1. InCu3O2 (indium copper oxide) (P2, no. 3): DFT-PBE (remark: doubtful) unit-cell edge length a 4.650 Å, shortest In–X distance (X in the first shell) 2.416 Å, d_max from In to its first coordination shell 2.564 Å
2. KNa2Cl3 (potassium sodium chloride) (Immm, no. 71): DFT-PBEsol unit-cell edge length a 4.084 Å, lattice parameter b 5.917 Å, c lattice constant 12.37 Å, density 2.127 g/cm^3, mean distance to the closest neighbouring atom 2.822 Å
3. PbZnO2 (lead zinc oxide) (P4mm, no. 99), +1.2% uniaxial strain along [110]: rev-vdW-DF2 unit-cell edge length a 4.030 Å, c lattice constant 4.033 Å, density 7.721 g/cm^3, mean distance to the closest neighbouring atom 2.126 Å, shortest O–X distance (X in the first shell) 2.041 Å, d_max from O to its first coordination shell 2.041 Å
4. CuSn3O4 (copper tin oxide) (P4/mmm, no. 123): rev-vdW-DF2 unit-cell edge length a 3.417 Å, c lattice constant 10.77 Å, density 6.387 g/cm^3, mean distance to the closest neighbouring atom 2.140 Å
5. CaYCo4O7 (calcium yttrium cobalt oxide) (C2, no. 5): PBE+U unit-cell edge length a 8.717 Å, lattice parameter b 8.785 Å, c lattice constant 6.144 Å, conventional-cell β 134.5 deg
6. VReIrPt intermetallic (Pmm2, no. 25), -1.5% biaxial strain in the (001) plane: DFT-PBE unit-cell edge length a 2.684 Å, lattice parameter b 4.330 Å, c lattice constant 4.862 Å, density 18.35 g/cm^3, mean distance to the closest neighbouring atom 2.668 Å, shortest Pt–X distance (X in the first shell) 2.673 Å
7. simple cubic antimony: DFT-PBEsol unit-cell edge length a 3.063 Å, density 7.037 g/cm^3, mean distance to the closest neighbouring atom 3.063 Å [measured: a = 3.16 Å (diffraction); Sb (R-3m): density 6.7 g/cm³ (cast)]
8. PdNi7Ge7Si (Pm), +0.8% biaxial strain in the (001) plane: DFT-PBE unit-cell edge length a 5.426 Å, lattice parameter b 3.536 Å, c lattice constant 11.70 Å, density 7.798 g/cm^3, mean distance to the closest neighbouring atom 2.369 Å, shortest Ni–X distance (X in the first shell) 2.296 Å
9. ordered TiSi0.5Ge0.5 (P21/m, no. 11), +0.5% biaxial strain in the (001) plane: DFT-PBEsol unit-cell edge length a 5.047 Å, lattice parameter b 3.651 Å, c lattice constant 13.36 Å, density 5.391 g/cm^3, mean distance to the closest neighbouring atom 2.508 Å, shortest Si–X distance (X in the first shell) 2.400 Å
10. H3Cu2O3Cl (R-3m, no. 166): DFT-r2SCAN unit-cell edge length a 6.899 Å, c lattice constant 13.75 Å, density 3.753 g/cm^3, mean distance to the closest neighbouring atom 1.330 Å, shortest Cu–X distance (X in the first shell) 1.962 Å, d_max from Cu to its first coordination shell 2.105 Å [measured: a = 6.827, c = 14.041 Å (diffraction), density 3.75 g/cm³ (paratacamite, calculated from X-ray cell)]
11. KTaS3 (potassium tantalum sulfide) (R3m, no. 160), at 4 GPa: DFT-r2SCAN unit-cell edge length a 6.759 Å, c lattice constant 8.378 Å, density 4.752 g/cm^3, mean distance to the closest neighbouring atom 2.487 Å, shortest S–X distance (X in the first shell) 2.273 Å, d_max from S to its first coordination shell 2.566 Å
12. rhombohedral bismuth: DFT-r2SCAN unit-cell edge length a 4.535 Å, c lattice constant 12.36 Å, density 9.458 g/cm^3, mean distance to the closest neighbouring atom 3.073 Å [measured: a = 4.546, c = 11.862 Å (rhombohedral layered (hexagonal setting), single crystal, 300 K, X-ray diffraction), density 9.8 g/cm³ (rhombohedral, 298 K)]
13. tetragonal perovskite lead titanate: DFT-PBE unit-cell edge length a 3.837 Å, c lattice constant 4.766 Å, density 7.172 g/cm^3, mean distance to the closest neighbouring atom 1.990 Å, shortest Ti–X distance (X in the first shell) 1.743 Å, d_max from Ti to its first coordination shell 1.743 Å [measured: a = 3.896 Å (perovskite cell, c/a 1.063), density 7.9 g/cm³ (single crystal)]
14. CdZnSnO4 (cadmium zinc tin oxide) (Pmma, no. 51), +0.8% biaxial strain in the (001) plane: DFT-PBE unit-cell edge length a 6.318 Å, lattice parameter b 3.333 Å, c lattice constant 8.990 Å, density 6.324 g/cm^3, mean distance to the closest neighbouring atom 2.065 Å, shortest Sn–X distance (X in the first shell) 2.003 Å
15. ordered PbGe0.5Sn0.5 (P3m1, no. 156), at 4 GPa: DFT-PBE unit-cell edge length a 4.511 Å, c lattice constant 7.554 Å, density 7.556 g/cm^3, mean distance to the closest neighbouring atom 2.709 Å
16. GdWVO6 (gadolinium tungsten vanadium oxide) (P-31c, no. 163): PBE+U unit-cell edge length a 5.239 Å, c lattice constant 9.960 Å
17. Ga3NPAs (Cm, no. 8), +1% biaxial strain in the (001) plane: DFT-PBEsol unit-cell edge length a 12.34 Å, lattice parameter b 3.711 Å, c lattice constant 5.112 Å, density 5.149 g/cm^3, mean distance to the closest neighbouring atom 2.121 Å, shortest Ga–X distance (X in the first shell) 1.960 Å
18. ordered Ga0.5Al0.5Sb (P-4m2, no. 115), at 2 GPa: DFT-PBE unit-cell edge length a 4.348 Å, c lattice constant 6.134 Å, density 4.872 g/cm^3, mean distance to the closest neighbouring atom 2.660 Å, shortest Ga–X distance (X in the first shell) 2.659 Å, d_max from Ga to its first coordination shell 2.659 Å
19. L10 InMg, +2% biaxial strain in the (110) plane: DFT-PBE unit-cell edge length a 3.274 Å, c lattice constant 4.520 Å, density 4.771 g/cm^3, mean distance to the closest neighbouring atom 3.210 Å, shortest Mg–X distance (X in the first shell) 3.210 Å, d_max from Mg to its first coordination shell 3.274 Å [measured: unstrained InMg (L1_0 (AuCu type), P4/mmm): a = 3.24, c = 4.38 Å]
20. MnFePtPd intermetallic (Pmmm, no. 47): DFT-PBEsol unit-cell edge length a 3.667 Å, lattice parameter b 3.829 Å, c lattice constant 3.848 Å, density 12.67 g/cm^3, mean distance to the closest neighbouring atom 2.651 Å, shortest Fe–X distance (X in the first shell) 2.651 Å
21. β′-RuNb: DFT-PBE unit-cell edge length a 3.060 Å, c lattice constant 3.401 Å, density 10.12 g/cm^3, mean distance to the closest neighbouring atom 2.752 Å [measured: a = 3, c = 3.38 Å (diffraction)]
22. Cr5B3 (chromium boride) (I4/mcm, no. 140), -3.6% uniaxial strain along [001]: DFT-PBE unit-cell edge length a 5.483 Å, c lattice constant 9.582 Å, density 6.742 g/cm^3, mean distance to the closest neighbouring atom 2.083 Å, shortest Cr–X distance (X in the first shell) 2.135 Å, d_max from Cr to its first coordination shell 2.469 Å [measured: unstrained Cr5B3 (Cr5B3 type, I4/mcm): a = 5.46 Å]
23. BeFeNi2 intermetallic (P4/mmm, no. 123), +1.5% biaxial strain in the (001) plane: DFT-PBE unit-cell edge length a 2.565 Å, c lattice constant 6.208 Å, density 7.410 g/cm^3, mean distance to the closest neighbouring atom 2.327 Å, shortest Fe–X distance (X in the first shell) 2.522 Å, d_max from Fe to its first coordination shell 2.565 Å
24. Na8Ti3SnO12 (C2): DFT-PBEsol unit-cell edge length a 5.368 Å, lattice parameter b 9.306 Å, c lattice constant 10.96 Å, density 3.930 g/cm^3, mean distance to the closest neighbouring atom 2.083 Å, conventional-cell β 99.81 deg
25. colquiriite LiCAF, -1% biaxial strain in the (0001) plane: DFT-PBE unit-cell edge length a 5.022 Å, c lattice constant 9.850 Å, density 2.902 g/cm^3, mean distance to the closest neighbouring atom 1.903 Å, shortest F–X distance (X in the first shell) 1.830 Å, d_max from F to its first coordination shell 2.015 Å [measured: unstrained LiCaAlF6 (P-31c): a = 4.996, c = 9.636 Å (diffraction); unstrained LiCaAlF6 (trigonal, P-31c): density 2.99 g/cm³ (300 K)]
26. Si2GeO6 (C2, no. 5), +0.5% uniaxial strain along [010]: DFT-PBE unit-cell edge length a 8.775 Å, lattice parameter b 5.019 Å, c lattice constant 5.557 Å, density 3.050 g/cm^3, mean distance to the closest neighbouring atom 1.642 Å, shortest Ge–X distance (X in the first shell) 1.744 Å
27. Mg2ZnO3 (magnesium zinc oxide) (Immm, no. 71): DFT-PBE unit-cell edge length a 3.029 Å, lattice parameter b 4.275 Å, c lattice constant 9.073 Å, density 4.580 g/cm^3, mean distance to the closest neighbouring atom 2.122 Å, shortest O–X distance (X in the first shell) 2.115 Å
28. Ta2MoZn intermetallic (Fm-3m, no. 225): DFT-PBEsol unit-cell edge length a 6.363 Å, density 13.49 g/cm^3, mean distance to the closest neighbouring atom 2.755 Å
29. MnCoB2 (Pmn21), -1% uniaxial strain along [100]: DFT-PBEsol unit-cell edge length a 2.980 Å, lattice parameter b 5.245 Å, c lattice constant 3.982 Å, density 7.230 g/cm^3, mean distance to the closest neighbouring atom 1.953 Å, shortest Co–X distance (X in the first shell) 2.076 Å
30. RbGa3 (I-4m2), -2.4% biaxial strain in the (100) plane: DFT-PBE unit-cell edge length a 6.421 Å, c lattice constant 14.88 Å, density 4.790 g/cm^3, mean distance to the closest neighbouring atom 2.814 Å, shortest Ga–X distance (X in the first shell) 2.490 Å, d_max from Ga to its first coordination shell 2.863 Å [measured: unstrained RbGa3 (RbGa3 type, I-4m2): a = 6.315, c = 15 Å]
31. ordered SrZr0.5Ti0.5O3 (P4/mmm, no. 123): DFT-PBE unit-cell edge length a 5.720 Å, c lattice constant 4.078 Å, density 5.107 g/cm^3, mean distance to the closest neighbouring atom 2.165 Å, min. NN distance for Ti 1.964 Å
32. chalcopyrite copper indium sulfide (I-42d, no. 122): DFT-PBE unit-cell edge length a 5.580 Å, c lattice constant 11.24 Å, density 4.603 g/cm^3, mean distance to the closest neighbouring atom 2.380 Å, shortest Cu–X distance (X in the first shell) 2.335 Å, d_max from Cu to its first coordination shell 2.335 Å [measured: a = 5.52 Å (298 K), density 4.74 g/cm³ (chalcopyrite, 298 K)]